Computed values

When BaMgSe2 in R-3m (pressure: 6 GPa) is calculated with PBE+D4, the average volume per atom is 24.8 Å^3/atom.

We ran EAM (force field) on Ag2CuAl in P4/mmm and found that its average volume per atom is 15.8 Å^3/atom.

When SnO2 in P42/nmc is calculated with GGA-PBE, the average volume per atom is 11.8 Å^3/atom. Experimentally, SnO2 (P42/mnm) has a volume of 11.91 Å³/atom (diffraction).

When ordered Ga0.875Al0.125As in Pm is calculated with GFN1-xTB (tight binding), the average volume per atom is 23.7 Å^3/atom.

We ran GGA-PBE on ordered Sn0.125Si0.375Ge0.5 in Amm2 (pressure: 1 GPa) and found that its average volume per atom is 23.5 Å^3/atom.

When Zr3N2O3 in Cmcm (+2.4% biaxial strain in the (001) plane) is calculated with GGA-PBE, the average volume per atom is 15.0 Å^3/atom.

We ran RPBE on CuAl in Pm-3m and found that its average volume per atom is 13.8 Å^3/atom. In experiments on CuAl (C2/m), the volume is 14.03 Å³/atom (diffraction).

We ran MACE-MPA-0 (machine-learned potential) on WC-type WN and found that its average volume per atom is 9.8 Å^3/atom. When it is measured, the volume is 10.23 Å³/atom (diffraction).

We ran PET-OMAD-S (machine-learned potential) on zinc-blende BP in F-43m and found that its average volume per atom is 11.5 Å^3/atom. Experimentally, it has a volume of 11.68 Å³/atom (diffraction).

We ran PET-OMAD-S (machine-learned potential) on ZnSiO3 in Imm2 (uniaxial strain ∥ [010]: -1%) and found that its average volume per atom is 8.7 Å^3/atom. As measured, unstrained ZnSiO3 (C2/c) has a volume of 11.05 Å³/atom (diffraction).

We ran EAM (force field) on AgAl3 in P4/mmm (-1% isotropic strain within the (001) plane) and found that its average volume per atom is 16.5 Å^3/atom.

When ordered Ge1.5Si1.5N4 in C2 (-1% isotropic strain within the (010) plane) is calculated with SevenNet-l3i5 (machine-learned potential), the average volume per atom is 10.5 Å^3/atom.